Crystal & Symmetry & Method & Remark & Highest phonon wavenumber at q = 0 (without LO–TO splitting) [cm⁻¹] & lab value \\
\hline
rhombohedral ordered AlP0.4As0.6 & R3m, #160 & MACE-MPA-0+D3(BJ) (machine-learned potential) & without LO-TO splitting & 436 & - \\
TaNbMo3 & R3m & PET-OMat-S (machine-learned potential) & without LO-TO splitting & 238 & - \\
trigonal AlGa2P2Sb & P3m1, #156 & PET-OMat-S (machine-learned potential) & without LO-TO splitting & 410 & - \\
trigonal GaAl5N6 & P31m, #157 & DFT-PBEsol & without LO-TO splitting & 723 & - \\
monoclinic Al2PtCo & P21, #4 & MACE-MPA-0 (machine-learned potential) & without LO-TO splitting & 352 & - \\
LiMg2Sn & Cm & PET-OMat-S (machine-learned potential) & without LO-TO splitting & 295 & - \\
tetragonal Hf2SrBaO6 & I-42m, #121 & MACE-MPA-0 (machine-learned potential) & without LO-TO splitting & 769 & - \\
triclinic HfNF & P-1, #2 & PET-MAD-S 1.6 (machine-learned potential) & without LO-TO splitting & 891 & - \\
tetragonal Sn4PbSe5 & I4/mmm, #139 & PET-OMAD-S (machine-learned potential) & without LO-TO splitting & 134 & - \\
trigonal In3P2Sb & P3m1, #156 & PET-OMAD-S (machine-learned potential) & without LO-TO splitting & 310 & In3P2Sb (alloy, F-43m): highest zone-centre phonon = 295 cm⁻¹ (film, room-temperature Raman scattering) \\
trigonal Ge2SbAuTe5 & P3m1, #156 & PET-OMAD-S (machine-learned potential) & without LO-TO splitting & 168 & - \\
AuGaAl & P4mm & DFT-PBEsol & without LO-TO splitting & 346 & - \\